Calculated properties

Crystal; Space group; System; Theory; Remark; Result; experimental value
monoclinic In2Sc3YN6; P2/m; -; hybrid DFT (HSE06); -; calculated smallest direct gap 1.913 eV; -
monoclinic iridium dinitride; P2_1/c; -1.2% biaxial strain parallel to (010); hybrid DFT (HSE06); -; lowest optical phonon frequency at Γ (imaginary shown as negative) 187.4 cm-1; -
tetragonal Zn2Ru4HfGe; P4/mmm; -; PET-OMat-S (machine-learned potential); -; ΔEf -0.27 eV/atom; -
tetragonal ordered TaNi2Al1.5Ga1.5; I4/mmm; -; DFT (LDA); doubtful: it includes the strain energy of another functional's geometry; ΔEf -0.46 eV/atom; -
tetragonal strontium acetylide; -; -1.5% biaxial strain parallel to (001); MACE-MPA-0+D3(BJ) (machine-learned potential); -; volume per atom 18.0 A^3/atom; unstrained SrC2 (I4/mmm): volume 19.09 Å³/atom (diffraction)
CaF2; Fm-3m; +1.5% uniaxial strain along [110]; hybrid DFT (HSE06); -; calculated smallest direct gap 9.649 eV; unstrained CaF2 (Fm-3m): smallest direct gap 12.1 eV (far-UV reflectance)
orthorhombic NiPt2Sc; Cmmm; -; DFT-PBEsol; -; volume per atom 14.4 A^3/atom; -
tetragonal AuTi3; P4/mmm; +1% biaxial strain parallel to (001); PBEsol+DMFT; -; "largest long-lived d-shell local moment in the paramagnetic state 0.211 Bohr magnetons; largest instantaneous d-shell moment m_inst 1.683 Bohr magnetons; mass enhancement m*/m 1.221"; -
orthorhombic AuAgO2; Pmmm; fixed AgCuO2 cell; DFT-PBEsol; -; "mean density of states in a window of roughly ±0.2 eV centred on EF 0.334 states/eV per atom; average band velocity magnitude at EF 3.685 10⁵ m/s; orientation-averaged ρλ product 18.69 10⁻¹⁶ Ω m²"; -
rhombohedral SiSbSe3; R-3; -; optB88-vdW; without LO-TO splitting; highest-frequency Γ mode without LO–TO splitting 528 cm-1; -
Nb4SiGeC2; P-6m2; -; PET-OMat-S (machine-learned potential); -; volume per atom 14.4 A^3/atom; -
hexagonal Zr2TiN3; P6_3/mmc; -; DFT (r2SCAN); -; ΔEf -1.75 eV/atom; -